Task: estimate the LAK result for GeSiN₂O (Cm) (-2.25% biaxial strain in the (100) plane, indexed on the ordered cell).
Answer: calculated maximum gap around the Fermi energy 4.788 eV and calculated energy of the lowest unoccupied state relative to the highest occupied state 4.788 eV

Task: estimate the GGA-PBE result for PtAg (P6̄m2) (remark: doubtful).
Answer: N(E) within ~0.4 eV of EF 0.482 states/eV per atom

Task: estimate the PET-OMat-S (machine-learned potential) result for the (110) TiRuTe surface (F4̄3m) (4.3 Å thick layer).
Answer: surface energy γ 1.16 J/m2

Q: What does GGA-PBEsol give for W₃Ge₂Si₄ (C2/m)?
A: The VRH shear modulus G is 182.4 GPa and the Hill Young's modulus EH is 428.0 GPa.

Q: What does r²SCAN give for neutral V_In in ScInAlN₃ (P3m1) (24-atom supercell, elemental reference states) (remark: doubtful: it includes the strain energy of another functional's geometry)?
A: The energy of formation is 4.87 eV.

Task: estimate the r²SCAN+D3(BJ) result for Br substituting for S (next to 3 Zr) in ZrPtS2Se2 (P3m1) (1 in 8).
Answer: energy of substitution 0.27 eV

Q: What does GGA-PBE give for Ru_Fe (site 2 of 2) in C14 Laves phase TaFe₂ (dopant: Ru, 12.5%)?
A: The N(E) within ~0.4 eV of EF is 1.175 states/eV per atom, the spin polarization ratio near the Fermi energy is -10.13 %, the net spin magnetization integrated over the cell is 7.859 Bohr magnetons and the maximum site-projected spin moment is 1.374 Bohr magnetons.

Q: What does PBE0@PBE give for a sheet of Sb4SSeTe4 (Cm) (2 layers)?
A: The calculated bandgap is 1.15 eV.

Q: What does revPBE give for the (0001) Cu₂ZrP₂ surface (P3̄m1) (6.1 Å thick layer) (remark: doubtful)?
A: The workfunction is 4.29 eV.

Task: estimate the GGA-PBE result for Ga₂Al₃As₄Sb (R3m).
Answer: lattice parameter a 4.126 Å, unit cell dimension c 50.53 Å, density ρ 4.292 g/cm^3, average nearest-neighbor distance 2.501 Å and smallest interatomic separation 2.482 Å

Q: What does PET-MAD-S 1.6 (machine-learned potential) give for GaB3As4 (P-43m)?
A: The volume per atom is 15.8 Å^3/atom.

Q: What does GW (G0W0 from PBE) give for CuPt-ordered Ga₂PAs?
A: The calculated bandgap is 1.60 eV.
Experimentally, Ga2PAs (alloy, F-43m) has a band gap of 2.0 eV (300 K).

Q: What does vdW-DF2 give for the (001) surface of Cr (Im-3m) (12.7 Å film) (remark: doubtful)?
A: The workfunction is 3.51 eV.
Experiment gives Cr (Im-3m) a work function of 4.5 eV (approximate).

Q: What does PET-OMat-S (machine-learned potential) give for the (100) surface of CoNiGeSi (P21) (4.5 Å film)?
A: The surface energy γ is 1.26 J/m2.

Q: What does r²SCAN give for N_O (next to 2 Ir and 1 Ti) in TiIrO₄ (Cmmm) (on 1 of 16 sublattice sites)?
A: The lattice parameter a is 6.434 Å, the lattice constant b is 6.493 Å, the unit cell dimension c is 3.058 Å, the mean dopant–neighbour distance over the 3 closest atoms is 1.959 Å and the change in average atomic volume is 0.446 %.

Task: estimate the GGA-PBE result for InGa₃N₄ (P4̄3m).
Answer: density ρ 6.175 g/cm^3, average nearest-neighbor distance 2.008 Å, lattice parameter a 4.675 Å, avg. distance from Ga to its 4 NNs 1.989 Å and avg. distance from In to its 4 NNs 2.139 Å